Calculated properties

formula  symmetry  case  functional  remark  result  measured
Nb2ZrC2(100) surface  Immm  film thickness 4.8 Å  DFT-PBEsol  -  surface energy 3.36 J/m²  -
RbAuCl4 (rubidium tetrachloroaurate(III))  C2/c  Se atom occupying a Cl lattice site (4-fold site), 1/24 substitution  M08-SO  -  calculated widest gap near the Fermi level 4.726 eV; calculated gap between filled and empty levels 4.726 eV; net spin moment of the cell 1 μB; largest spin moment on one atom 0.608 μB  undoped RbAuCl4 (layered ABX4 type, monoclinic, C2/c): optical gap 2.37 eV (powder absorption spectroscopy)
Ni3RhRu  Cm  -  DFT-r2SCAN  -  density of states within about 0.4 eV of the Fermi level 1.394 states/eV per atom  -
CeNi2As2  P4/nmm  neutral Ni vacancy (5-fold site), 30-atom cell, from the pure elements  MACE-MPA-0 (machine-learned potential)  -  defect formation energy 0.72 eV  -
B-ditantalum pentoxide  C2/c  neutral native O interstitial, supercell size: 28 atoms  DD-RSH-CAM  -  calculated widest gap near the Fermi level 5.203 eV; calculated gap between filled and empty levels 5.203 eV  undoped Ta2O5 (phase not stated): band gap 4.0 eV
SnGeCSi5  P222  -  DFT-r2SCAN  -  transverse speed of sound in a polycrystal 4.068 km/s; elastic Debye temperature 503.0 K  -
YCu3Ga2  Cmmm  Ag substituting for Cu (8-fold site), 1 in 18  r2SCAN+SOC  doubtful: it includes the strain energy of another functional's geometry  substitution energy 0.50 eV  -
Pd4MgBa2Sb3  P-4m2  neutral Pd monovacancy (site 1 of 3), 40-atom cell, chemical potentials of the pure elements  vdW-DF2  doubtful: it includes the strain energy of another functional's geometry  defect formation energy 0.55 eV  -